First-principles data

| compound | space group | case | experimental value | method | remark | result |
|---|---|---|---|---|---|---|
| tetragonal mercuric telluride (HgTe) | No. 136 | - | HgTe (F-43m): volume 33.70 Å³/atom (diffraction) | r2SCAN | - | volume 37.6 Å³ per atom |
| β-mercuric sulfide | - | Co substituting for Hg (Co_Hg), 1 out of 16 | - | BEEF-vdW | - | calculated gap between filled and empty levels 0.000 eV |
| monoclinic VIrRhCo | No. 10 | - | - | SevenNet-l3i5 (machine-learned potential) | - | volume 13.1 Å³ per atom |
| PdCuIn4 | I422 | (100) surface, 9.9 Å film | - | r2SCAN | - | surface energy 0.77 J/m² |
| tetragonal TiNi3Al4 | No. 139 | (100) face, film 5.8 angstroms in thickness | - | PBEsol+DMFT | - | largest lasting moment of a d shell in the paramagnet 0.797 μB; largest instantaneous moment of a d shell 1.820 μB; mass enhancement of the quasiparticles 1.386 |
| tetragonal IrCuO4 | No. 109 | neutral vacant Ir site (Va_Ir), 24-atom host supercell | - | LDA | - | density of states within about 0.4 eV of the Fermi level 0.644 states/eV per atom |
| Sc5IrNi4 | P4/mmm | (101) surface, 9.2 Å film | - | vdW-DF-cx | doubtful: it includes the strain energy of another functional's geometry | surface energy 2.45 J/m² |
| tetragonal TiCrCo2 | No. 123 | neutral Co-on-Ti antisite defect (Co_Ti), 32-atom host supercell | - | r2SCAN+rVV10 | doubtful | density of states within about 0.4 eV of the Fermi level 0.461 states/eV per atom; spin polarisation near the Fermi level 50.67 %; net spin moment of the cell 37.22 μB; largest spin moment on one atom 2.467 μB |
| Ga3BN2P2 | P3m1 | - | - | PET-OMat-S (machine-learned potential) | - | volume 13.9 Å³ per atom |
| rhombohedral yttrium(III) bromide (YBr3) | No. 148 | 2D form, 2-layer slab | - | LDA | - | ionization potential 7.59 eV |
| orthorhombic dibarium silicide (Ba2Si) | No. 62 | - | formation enthalpy -107 kJ/mol (powder, Knudsen effusion vapour pressures) | PBEsol | - | energy of formation -0.37 eV per atom |
| trigonal Sr3Al3Si2NbO14 | No. 150 | - | - | MS-B86bl | doubtful | hole mass (harmonic mean over directions) 2.817 m_e |